Q: What does r2SCAN+U give for Mn3ReO6 (manganese rhenium oxide) [No. 1]?
A: The ΔH_f is -1.94 eV/atom.

Task: estimate the r2SCAN result for LiAuAl2 intermetallic [No. 225].
Answer: ΔH_f -0.38 eV/atom

Task: estimate the r2SCAN result for V6Ge2C [P-3m1].
Answer: ΔH_f -0.40 eV/atom

Task: estimate the r2SCAN+rVV10 result for Lu2CSe [No. 194].
Answer: ΔH_f -1.43 eV/atom

Task: estimate the r2SCAN result for RaAg2GeS4 [No. 121].
Answer: ΔH_f -0.91 eV/atom

Q: What does r2SCAN give for IrAsP [No. 14]?
A: The ΔH_f is -0.72 eV/atom.

Q: What does HSE06 give for AgFe3Se5 [P1]?
A: The ΔH_f is -0.40 eV/atom.

Task: estimate the PBE result for MoAlB MAB phase [Cmcm].
Answer: ΔH_f -0.45 eV/atom
As measured, it has a formation enthalpy of -132 kJ/mol (layered orthorhombic MoAlB, ceramic, 298 K, thermal analysis and calorimetry with literature data for MoB and Al).

Task: estimate the HSE06 result for CaMg4O5 (calcium magnesium oxide) [No. 12].
Answer: ΔH_f -2.77 eV/atom

Task: estimate the r2SCAN result for CaCdZn intermetallic [No. 194].
Answer: ΔH_f -0.31 eV/atom

Task: estimate the PBE result for thallium cadmium fluoride [No. 221].
Answer: ΔH_f -2.02 eV/atom

Q: What does r2SCAN give for tetragonal thorium diarsenide?
A: The ΔH_f is -1.21 eV/atom.

Q: What does HSEsol give for Rb2LiAs7 (rubidium lithium arsenide) [No. 8]?
A: The ΔH_f is -0.35 eV/atom.

Q: What does r2SCAN+rVV10 give for CsAgFeF6 (cesium silver iron fluoride) [No. 76]?
A: The ΔH_f is -2.35 eV/atom.

Q: What does r2SCAN give for NaIrTe2 (sodium iridium telluride) [No. 166]?
A: The ΔH_f is -0.57 eV/atom.

Q: What does r2SCAN+U give for potassium ferrite [No. 5]?
A: The ΔH_f is -1.65 eV/atom.
As measured, KFeO2 (Pbca) has a formation enthalpy of -1.79 eV/atom (298 K, thermochemical tables).